{"compound": "Hf4O", "space_group": "Pm-3m, no. 221", "method": "DFT-r2SCAN", "remark": "without LO-TO splitting", "highest-frequency Γ mode without LO–TO splitting [cm-1]": 442}
{"compound": "CuAgIn2Se2Te2", "space_group": "P1, no. 1", "method": "DFT-PBEsol", "remark": "without LO-TO splitting", "highest-frequency Γ mode without LO–TO splitting [cm-1]": 201}
{"compound": "SrMg2PtGe", "space_group": "I4mm, no. 107", "method": "PET-OMat-S (machine-learned potential)", "remark": "without LO-TO splitting", "highest-frequency Γ mode without LO–TO splitting [cm-1]": 264}
{"compound": "PbTe2", "space_group": "I4/mcm, no. 140", "system": "under +4.5% shear between [110] and [001]", "method": "DFT-HSE06", "remark": "without LO-TO splitting", "highest-frequency Γ mode without LO–TO splitting [cm-1]": 187}
{"compound": "cubic lanthanum iron oxide", "space_group": "Pm-3m, no. 221", "method": "DFT-PBEsol", "remark": "doubtful; without LO-TO splitting", "highest-frequency Γ mode without LO–TO splitting [cm-1]": 652, "expt.": "LaFeO3 (Pnma): highest zone-centre phonon = 642 cm⁻¹ (at 80 K, by Raman scattering, on a powder)"}
{"compound": "In3Al2P5", "space_group": "I-4m2", "method": "GFN1-xTB (tight binding)", "remark": "without LO-TO splitting", "highest-frequency Γ mode without LO–TO splitting [cm-1]": 376}
{"compound": "In4GaAs5", "space_group": "Imm2, no. 44", "method": "SOGGA11", "remark": "without LO-TO splitting", "highest-frequency Γ mode without LO–TO splitting [cm-1]": 250, "expt.": "In0.8Ga0.2As (alloy, F-43m): highest zone-centre phonon = 250 cm⁻¹ (far-infrared reflectivity)"}
{"compound": "MgSc2Pd3", "space_group": "P4/mmm, no. 123", "system": "10 GPa", "method": "DFT-r2SCAN", "remark": "without LO-TO splitting", "highest-frequency Γ mode without LO–TO splitting [cm-1]": 323}
{"compound": "Rb3CuI2", "space_group": "Immm, no. 71", "system": "keeping the Rb3AuI2 lattice", "method": "DFT-r2SCAN", "remark": "without LO-TO splitting", "highest-frequency Γ mode without LO–TO splitting [cm-1]": 87}
{"compound": "SrNiSi", "space_group": "P4/nmm", "method": "DFT-PBEsol", "remark": "without LO-TO splitting", "highest-frequency Γ mode without LO–TO splitting [cm-1]": 360}
{"compound": "tristrontium aluminate", "space_group": "I4/mmm, no. 139", "system": "+1.6% isotropic strain within the (001) plane", "method": "DFT-PBEsol", "remark": "without LO-TO splitting", "highest-frequency Γ mode without LO–TO splitting [cm-1]": 733}
{"compound": "CsRb2Au3Bi2", "space_group": "R-3m, no. 166", "method": "DFT-PBEsol", "remark": "without LO-TO splitting", "highest-frequency Γ mode without LO–TO splitting [cm-1]": 160}